Calculated properties

When BaZrO3 (Pm-3m) is measured, the volume is 14.73 Å³/atom (diffraction). According to GGA-PBEsol, cubic perovskite barium zirconate has a volume of 14.7 Å³/atom. According to RPBE, the calcium zirconium tin carbide Ca₃Zr₃Sn₂C₂ in No. 115 has a volume of 21.9 Å³/atom.